DFT results

Ti2MgB6 [R-3m] | DFT-PBE | mean atomic volume 9 Å³ per atom
RbSb [P212121] | DFT-PBE | mean atomic volume 45 Å³ per atom [measured: volume = 42.17 Å³/atom (diffraction)]
NaNO2 [P-421m] | DFT-r2SCAN | mean atomic volume 15 Å³ per atom [measured: NaNO2 (Imm2): volume = 13.83 Å³/atom (diffraction)]
B3O4F [Cmc21] | r2SCAN+rVV10 | mean atomic volume 12 Å³ per atom
W2HBr5 [Ama2] | r2SCAN+U+rVV10 | mean atomic volume 28 Å³ per atom
Zn2SiS4 [I-42m] | DFT-r2SCAN | mean atomic volume 21 Å³ per atom
RbTaB2O6 [R-3m] | DFT-r2SCAN | mean atomic volume 13 Å³ per atom
Eu3CaN2Br2 [Cm] | DFT-r2SCAN | mean atomic volume 22 Å³ per atom
V3Fe4O13 [Cm] | r2SCAN+U | mean atomic volume 26 Å³ per atom
ThPb2O4 [P4/nmm] | DFT-r2SCAN | mean atomic volume 18 Å³ per atom
OsW [Pnma] | DFT-PBE | mean atomic volume 15 Å³ per atom
AgCs2AsCl6 [Amm2] | r2SCAN+rVV10 | mean atomic volume 29 Å³ per atom
GeC3P [C2/m] | r2SCAN+rVV10 | mean atomic volume 16 Å³ per atom
SCl3 [P-1] | r2SCAN+D4 | mean atomic volume 27 Å³ per atom
CrCsF3 [P3121] | r2SCAN+U | mean atomic volume 17 Å³ per atom
BeEuF4 [I41/a] | DFT-r2SCAN | mean atomic volume 12 Å³ per atom